DFT results

orthorhombic InAuO [Cmme], at 6 GPa by PBE+D3 => density of electronic states g(E) within roughly 0.2 eV on either side of the Fermi level 0.112 states/eV per atom
cubic KO4Cl [F-43m], at 1.5 GPa by SevenNet-0+D3(BJ) (machine-learned potential) => cell volume per atom 16.4 Å³ per atom [measured: KO4Cl (F-43m) at ambient pressure: volume = 17.37 Å³/atom (diffraction)]
In5GaSe6, free-standing 2D crystal by DFT (PBE) => length of lattice vector a 6.976 angstrom, average nearest-neighbor distance 2.616 angstrom, height difference Δz between the highest and lowest atoms 5.282 angstrom, minimum distance from Se to its nearest neighbors 2.511 angstrom, largest Se–ligand distance in the first coordination shell 2.688 angstrom
LiBSiS4 [I-4] by DFT (PBEsol) => Debye temperature ΘD from the average sound velocity 417.6 K
rhombohedral Cd7S5Se2 [R3m], -4.5% (0001) biaxial strain, out-of-plane dimension fixed by DFT (PBE) => total energy per atom referenced to zero strain 44.45 meV atom⁻¹, mean in-plane stress σ∥ (positive = tensile) -6.314 GPa
tetragonal Cs2CaSnBr6 [P4/mmm] by rev-vdW-DF2 => cell volume per atom 38.8 Å³ per atom
zinc-blende AlP [F-43m] by r2SCAN meta-GGA => cell volume per atom 20.5 Å³ per atom
hexagonal Ba3FeN3 [P6_3/m], -4.5% (0001) biaxial strain, out-of-plane dimension fixed by DFT (PBEsol) => density of electronic states g(E) within roughly 0.4 eV on either side of the Fermi level 0.356 states/eV per atom, highest spin moment of any atom 1.382 μB, total energy per atom referenced to zero strain 38.38 meV atom⁻¹, mean in-plane stress σ∥ (positive = tensile) -7.528 GPa
platinum(IV) oxide, free-standing 2D crystal, under an in-plane biaxial strain of +1.6% by MACE-MPA-0+D3(BJ) (machine-learned potential) => lowest q = 0 optical phonon frequency ν_opt (minus sign if imaginary) 443.4 cm⁻¹
tetragonal potassium tetrafluoromanganate(II) [I4/mmm] by DFT (PBEsol) => ρ 3.021 g cm⁻³, average nearest-neighbor distance 2.227 angstrom, length of lattice vector a 4.189 angstrom, c 13.10 angstrom, ⟨dNN⟩ (Mn site, 6-fold coordination) 2.096 angstrom [measured: density = 3 g/cm³ (K2NiF4 type, pycnometry), a = 4.174, c = 13.272 Å (K2NiF4 type)]
marcasite-type ruthenium diantimonide [Pnnm], under biaxial strain of -1.2% in the (001) plane by PW91 => calculated bandgap 0.00 eV [measured: unstrained RuSb2 (Pnnm): band gap = 0.3 eV (powder, 300 K, thermal activation of conductivity)]
tetragonal Pb2HfTaO6 [P4/mmm], under biaxial strain of -0.5% in the (001) plane by DFT (PBEsol) => relative change in the (001) interplanar spacing 0.296 %
In7GaPSb7 [Cm] by r2SCAN meta-GGA => enthalpy of formation -0.24 eV/atom
GeSi4 [R3m], +2% uniaxial strain along [0001] by GFN1-xTB (tight binding) => calculated bandgap 0.37 eV [measured: Si0.8Ge0.2 (alloy, amorphous): optical gap = 1.62 eV (film, hydrogenated (a-Si1-xGex:H), glow discharge)]
MnP-type PdGe [Pnma] by DFT (PBEsol) => density of electronic states g(E) within roughly 0.2 eV on either side of the Fermi level 0.237 states/eV per atom
orthorhombic Fe4Ni [Fmmm], +2% (001) biaxial strain, out-of-plane dimension fixed by PET-OMat-S (machine-learned potential) => total energy per atom referenced to zero strain 9.852 meV atom⁻¹, mean in-plane stress σ∥ (positive = tensile) 6.754 GPa